According to DFT-HSE06, the (10-10) face of AlN (8.1 Å thick) has a theoretical E_gap of 3.70 eV. Measurements on bulk AlN (P63mc) find a band gap of 6.1 eV.

According to HSE06@PBE, the (11-20) surface of Zr2IrAuSn2 [R3m] (4.5 Å film) (remark: doubtful: the step to a band edge, which was taken from another method's bands, may not hold here) has a theoretical E_gap of 0.54 eV.

At the HSE06@PBE level, the (110) surface of rutile SnO2 [P42/mnm] (13.5 Å film) shows a theoretical E_gap of 2.32 eV. In the lab, bulk SnO2 (tetragonal, P42/mnm) shows a band gap of 3.6 eV.

At the WC level, the (100) surface of HfTiO4 [P21] (14.8 Å film) shows a theoretical E_gap of 2.34 eV. When HfTiO4 (orthorhombic, Pbcn) is measured, the optical gap is 3.42 eV (film, as deposited, indirect allowed transition, XPS Hf:Ti 0.48:0.52, optical absorption).

At the DFT-PBEsol level, KLaTi2O6 [I-42m] shows a theoretical E_gap of 1.98 eV.

At the DFT-r2SCAN level, the (11-20) face of NiAs-type NiBi (4.1 Å thick) shows a theoretical E_gap of 0.00 eV. In experiments on bulk NiBi (B8_1, P63/mmc), the band gap is 0 eV (a metal, no gap).

According to HSE06@PBE, MoO3-II [P21/m] has a theoretical E_gap of 3.35 eV. Experiment gives MoO3 (Pnma) a band gap of 2.8 eV (powder, diffuse reflectance).

At the DFT-PBE level, the (111) surface of Ca2Si [Fm-3m] (16.6 Å film) shows a theoretical E_gap of 0.63 eV. In experiments on bulk Ca2Si (Pnma), the band gap is 0.9 eV (298 K, from conductivity slope or optical absorption edge, not stated which).